First-principles data

CsRbZrCl6 (F-43m, #216) (+1.6% uniaxial strain along [110]) was studied in PET-OMAD-S (machine-learned potential), where its volume equals 30.0 Å³ per atom.
InBAs2 (P3m1, #156) was studied in revPBE, where its volume equals 21.6 Å³ per atom.
TiSi2O6 (C222) was studied in DFT-LDA, where its volume equals 15.3 Å³ per atom.
InGaAlSb3 (P3m1, #156) was studied in PET-OMat-S (machine-learned potential), where its volume equals 32.3 Å³ per atom.
Within GFN1-xTB (tight binding), 6H-SiC (+2% biaxial strain in the (0001) plane) is found to have a volume of 11.7 Å³ per atom. As measured, unstrained SiC (6-layer polytype, P63mc) has a volume of 10.36 Å³/atom (diffraction).
Within DFT (PBE), GeHfO3 (Amm2, #38) is found to have a volume of 14.3 Å³ per atom.
TiO2 (P6_222, #180) was studied in r2SCAN meta-GGA, where its volume equals 19.8 Å³ per atom. In the lab, TiO2 (P42/mnm) shows a volume of 10.38 Å³/atom (diffraction).
SnReS2Se2 (P3m1, #156) was studied in rev-vdW-DF2, where its volume equals 21.5 Å³ per atom.